Computed values

With r2SCAN meta-GGA, we obtain for Fe₃AlSi₂ (iron aluminum silicide) [P4/mmm, No. 123] a plasma frequency along the a axis of 5.0 eV and a c-axis plasma frequency of 4.7 eV.
With r2SCAN meta-GGA, we obtain for YNiC₂ (yttrium nickel carbide) [Amm2, No. 38] an ωp of 3.2 eV, an RMS Fermi speed of 0.42 ×10⁶ m/s, a N(EF) for both spins of 0.26 per eV per atom, a λe-ph of 0.52, a transport electron-phonon coupling constant of 0.65 and a λtr-weighted median phonon energy of 21 meV.
Calculations on BaRh₂Sn₂ intermetallic [I4/mmm, No. 139] with r2SCAN meta-GGA yield an ωp of 3.5 eV, an RMS Fermi speed of 0.59 ×10⁶ m/s, a N(EF) for both spins of 0.31 per eV per atom, a λe-ph of 0.25, a transport electron-phonon coupling constant of 0.25 and a λtr-weighted median phonon energy of 8.1 meV.
Calculations on Hf₂V₃Ir intermetallic [R3̄m, No. 166] with r2SCAN meta-GGA yield an ωp of 3.1 eV, an RMS Fermi speed of 0.40 ×10⁶ m/s, an electron–phonon coupling-weighted log-average phonon energy ħω_log of 23 meV, a ħω̄_2 of 26 meV, an electron-phonon coupling constant λ times mean square phonon energy of 110 meV² and an energy below which phonons contribute 50% of the EPC constant λ of 28 meV.
With r2SCAN meta-GGA, we obtain for IrTe2 [P-3m1] an ωp of 4.8 eV, an RMS Fermi speed of 0.60 ×10⁶ m/s, an electron–phonon coupling-weighted log-average phonon energy ħω_log of 9.1 meV, a ħω̄_2 of 12 meV, an electron-phonon coupling constant λ times mean square phonon energy of 130 meV² and an energy below which phonons contribute 50% of the EPC constant λ of 8.9 meV. Measurements on IrTe2 (P-3m1) find a plasma energy of 4.84 eV (single crystal, in the basal plane, 300 K, reflectance).
Calculations on B2 ScAl [Pm3̄m, No. 221] with r2SCAN meta-GGA yield an ωp of 3.7 eV, an RMS Fermi speed of 0.52 ×10⁶ m/s, a N(EF) for both spins of 0.36 per eV per atom, a λe-ph of 0.18, a transport electron-phonon coupling constant of 0.19 and a λtr-weighted median phonon energy of 22 meV.
Calculations on SrZnSi (strontium zinc silicide) [P6₃/mmc, No. 194] with r2SCAN meta-GGA yield an ωp of 1.7 eV, an RMS Fermi speed of 0.39 ×10⁶ m/s, a N(EF) for both spins of 0.18 per eV per atom, a λe-ph of 0.17, a transport electron-phonon coupling constant of 0.22 and a λtr-weighted median phonon energy of 20 meV.
With r2SCAN meta-GGA, we obtain for CsCl-type IrAl an ωp of 4.4 eV, an RMS Fermi speed of 0.74 ×10⁶ m/s, a N(EF) for both spins of 0.18 per eV per atom, a λe-ph of 0.09, a transport electron-phonon coupling constant of 0.06 and a λtr-weighted median phonon energy of 15 meV.
With PBEsol+SOC, we obtain for YAu intermetallic [Cmcm, No. 63] an ωp of 3.5 eV, an RMS Fermi speed of 0.40 ×10⁶ m/s, a N(EF) for both spins of 0.67 per eV per atom, a λe-ph of 0.34, a transport electron-phonon coupling constant of 0.33 and a λtr-weighted median phonon energy of 11 meV.
With r2SCAN meta-GGA, we obtain for Sc5SiSe4 [I4/m] an ωp of 4.1 eV, an RMS Fermi speed of 0.51 ×10⁶ m/s, an electron–phonon coupling-weighted log-average phonon energy ħω_log of 20 meV, a ħω̄_2 of 23 meV, an electron-phonon coupling constant λ times mean square phonon energy of 170 meV² and an energy below which phonons contribute 50% of the EPC constant λ of 21 meV.
Calculations on CrB-type ScSi [Cmcm, No. 63] with r2SCAN meta-GGA yield a plasma frequency along the a axis of 2.4 eV, an ωp (E ∥ b) of 2.9 eV and a c-axis plasma frequency of 5.8 eV.
With DFT (PBEsol), we obtain for YVB₄ (yttrium vanadium boride) [Pbam, No. 55] an ωp of 1.8 eV, an RMS Fermi speed of 0.27 ×10⁶ m/s, an electron–phonon coupling-weighted log-average phonon energy ħω_log of 43 meV, a ħω̄_2 of 54 meV, an electron-phonon coupling constant λ times mean square phonon energy of 380 meV² and an energy below which phonons contribute 50% of the EPC constant λ of 43 meV.
Calculations on SrPtIn₆ intermetallic [P4/mmm, No. 123] with PBEsol+SOC yield a plasma frequency along the a axis of 5.1 eV and a c-axis plasma frequency of 3.8 eV.
Calculations on LiSmCu₂P₂ (lithium samarium copper phosphide) [P3̄m1, No. 164] with r2SCAN meta-GGA yield an ωp of 2.0 eV, an RMS Fermi speed of 0.63 ×10⁶ m/s, an electron–phonon coupling-weighted log-average phonon energy ħω_log of 17 meV, a ħω̄_2 of 23 meV, an electron-phonon coupling constant λ times mean square phonon energy of 65 meV² and an energy below which phonons contribute 50% of the EPC constant λ of 16 meV.
With r2SCAN meta-GGA, we obtain for LaPtGe [I41md] a plasma frequency along the a axis of 3.2 eV and a c-axis plasma frequency of 2.6 eV.
With r2SCAN meta-GGA, we obtain for Ta3C2 [R-3m] a plasma frequency along the a axis of 4.6 eV and a c-axis plasma frequency of 6.6 eV.
Calculations on YZr₄N₄ (yttrium zirconium nitride) [I4/m, No. 87] with r2SCAN meta-GGA yield a plasma frequency along the a axis of 3.7 eV and a c-axis plasma frequency of 4.8 eV.
Calculations on DyCuCd intermetallic [P6̄2m, No. 189] with r2SCAN meta-GGA yield an ωp of 4.3 eV, an RMS Fermi speed of 0.53 ×10⁶ m/s, a N(EF) for both spins of 0.50 per eV per atom, a λe-ph of 0.33, a transport electron-phonon coupling constant of 0.35 and a λtr-weighted median phonon energy of 11 meV.
With r2SCAN meta-GGA, we obtain for Zr6C5O [C2/m] an ωp of 4.8 eV, an RMS Fermi speed of 0.74 ×10⁶ m/s, a N(EF) for both spins of 0.21 per eV per atom, a λe-ph of 0.37, a transport electron-phonon coupling constant of 0.42 and a λtr-weighted median phonon energy of 43 meV.
With r2SCAN meta-GGA, we obtain for L12 Ni₃Ge an ωp of 1.9 eV, an RMS Fermi speed of 0.16 ×10⁶ m/s, an electron–phonon coupling-weighted log-average phonon energy ħω_log of 16 meV, a ħω̄_2 of 20 meV, an electron-phonon coupling constant λ times mean square phonon energy of 47 meV² and an energy below which phonons contribute 50% of the EPC constant λ of 19 meV.
Calculations on BaZnSn intermetallic [P6₃/mmc, No. 194] with r2SCAN meta-GGA yield an ωp of 1.5 eV, an RMS Fermi speed of 0.43 ×10⁶ m/s, a N(EF) for both spins of 0.16 per eV per atom, a λe-ph of 0.13, a transport electron-phonon coupling constant of 0.17 and a λtr-weighted median phonon energy of 11 meV.
Calculations on Ca2MgPt2 [Immm] with PBEsol+SOC yield an ωp of 4.5 eV, an RMS Fermi speed of 0.61 ×10⁶ m/s, an electron–phonon coupling-weighted log-average phonon energy ħω_log of 13 meV, a ħω̄_2 of 17 meV, an electron-phonon coupling constant λ times mean square phonon energy of 63 meV² and an energy below which phonons contribute 50% of the EPC constant λ of 13 meV.
Calculations on CaPtSi3 [I4mm] with r2SCAN meta-GGA yield an ωp of 4.8 eV, an RMS Fermi speed of 0.76 ×10⁶ m/s, a N(EF) for both spins of 0.27 per eV per atom, a λe-ph of 0.51, a transport electron-phonon coupling constant of 0.50 and a λtr-weighted median phonon energy of 20 meV.
Calculations on Ir₂ZnB₂ (iridium zinc boride) [I4/mmm, No. 139] with PBEsol+SOC yield an ωp of 2.5 eV, an RMS Fermi speed of 0.49 ×10⁶ m/s, a N(EF) for both spins of 0.11 per eV per atom, a λe-ph of 0.09, a transport electron-phonon coupling constant of 0.08 and a λtr-weighted median phonon energy of 15 meV.